First-principles data

formula; space group; system; functional; remark; mean atomic volume [Å3/atom]; lab value
BiNbTi; P4/nmm, tetragonal; -; SevenNet-0 (machine-learned potential); -; 20.2; -
Ru₂MnSb; P4/mmm, tetragonal; -; GGA-PBEsol; -; 14.7; -
BaPtGaGe2; I4mm; -; MACE-MPA-0 (machine-learned potential); -; 22.2; -
ordered Zr₀.₅Ti₀.₅Ge₂; F222, orthorhombic; superlattice period 1 + 1; r²SCAN; -; 17.0; -
HgGeS; Pmmn, orthorhombic; -; optPBE-vdW; -; 27.0; -
zincblende indium mononitride; -; -; B1WC; -; 15.2; InN (P63mc): volume 15.39 Å³/atom (diffraction)
In₂PdNiPt₂Y₂; P3m1, trigonal; superlattice period 2 + 2; MACE-MPA-0 (machine-learned potential); -; 20.1; -
Hf4ZnSn; P4/nmm; 2 + 2 superlattice; GGA-PBEsol; -; 20.4; -
MoCrCN; P-3m1, trigonal; -; GGA-PBEsol; -; 9.0; -
A15 V3Sn; Pm-3n; -; r²SCAN; -; 15.0; volume 15.23 Å³/atom (diffraction)
AgYMg₂; F-43m, cubic; -; GGA-PBEsol; -; 21.6; -
SrCaIr2; Pmc21; -; GGA-PBEsol; -; 25.6; -
Hg2Ge2SeS; Pmm2; 1 + 1 superlattice; GGA-PBEsol; doubtful; 23.5; -
ordered Ta₀.₅Nb₀.₅RuCoPt; Pmmm, orthorhombic; superlattice period 2 + 2; MACE-MPA-0 (machine-learned potential); -; 14.4; -
AuNi₂La₂; Cmmm, orthorhombic; -; GGA-PBEsol; -; 20.6; -
InNaSe₂; R-3m, rhombohedral; -; PET-OMat-S (machine-learned potential); -; 25.0; volume 23.79 Å³/atom (diffraction)
tetragonal scheelite BiVO4; I41/a; -; LDA+U; -; 12.4; BiVO4 (Pbcn): volume 13.51 Å³/atom (diffraction)
Ti2SeS; P-6m2; 1 + 1 superlattice; PET-OMat-S (machine-learned potential); -; 16.1; -
PbThS₃; P2₁/m, monoclinic; -; HSE; -; 25.6; -
TiZrHfN; Cm, monoclinic; superlattice period 1 + 1; GGA-PBEsol; -; 16.0; -
AuCoCaSi₂; I-4m2, tetragonal; -; PET-OMat-S (machine-learned potential); -; 17.1; -
Sr4CaCdN2Bi2; P4/mmm; 1 + 1 superlattice; GGA-PBEsol; -; 25.4; -
FeNiZn4CdAg; Pmm2; 2 + 2 superlattice; PET-OMat-S (machine-learned potential); -; 14.7; -
NiTiGeSi; Pm, monoclinic; -; GGA-PBEsol; -; 13.9; -
AuTiGeSi; P4/nmm, tetragonal; -; GGA-PBEsol; -; 15.8; -
ordered HfNbCSe₀.₅S₀.₅; P-6m2, hexagonal; superlattice period 1 + 1; GGA-PBEsol; -; 14.4; -
SnIn; P-3m1, trigonal; superlattice period 4 + 4; PET-OMAD-S (machine-learned potential); -; 26.0; -
AlNi₂; I4/mcm, tetragonal; -; MACE-MPA-0 (machine-learned potential); -; 12.3; -
ScInO3; R3c; -; r²SCAN; -; 12.3; -
Tl₆Zr; Fm-3m, cubic; -; r²SCAN; -; 28.2; -
Ir₂TeSeF₂; P3m1, trigonal; superlattice period 1 + 1; r²SCAN+D3(BJ); -; 17.5; -
GaHg₂CuSe₂S₂; Cm, monoclinic; superlattice period 2 + 2; GGA-PBEsol; -; 23.5; -